Computed values

With r2SCAN, we obtain for CsNaMgPb (Ama2, orthorhombic) (uniaxial [001] strain of -0.75%) a cell parameter a of 6.724 Å, a lattice parameter b of 9.075 Å, a length of lattice vector c of 10.90 Å, a ρ of 3.868 g/cc, an average distance from each atom to its closest neighbor of 3.232 Å and a d_min(Pb–first shell) of 2.829 Å.
Calculations on InTeS (P21/c) with PBEsol yield an average volume per atom of 27.0 A^3/atom.
With rVV10, we obtain for 2H-tungsten(IV) sulfide (P6_3/mmc, hexagonal) ([11-20]–[1-100] shear strain: +3.6%) (remark: doubtful) an electron effective mass of 0.57 m_0.
Measurements on unstrained BaCu2Se2 (Pnma) find a volume of 21.78 Å³/atom (diffraction). Calculations on alpha-BaCu2Se2 (under biaxial strain of +1.5% in the (001) plane) with LDA yield an average volume per atom of 20.6 A^3/atom.
Calculations on Ni3AuSn2 (P63/mmc) with r2SCAN yield an average volume per atom of 16.5 A^3/atom.
Calculations on MgCd3Te4 (Pc, monoclinic) with PBEsol yield an average volume per atom of 34.1 A^3/atom.
Calculations on Na2Sb2SeS3 (Pm, monoclinic) with r2SCAN yield an average volume per atom of 23.8 A^3/atom.
With PBEsol, we obtain for Cu3RuF7 (Cm) (remark: without LO-TO splitting) an ω_max(Γ) of 508 cm-1.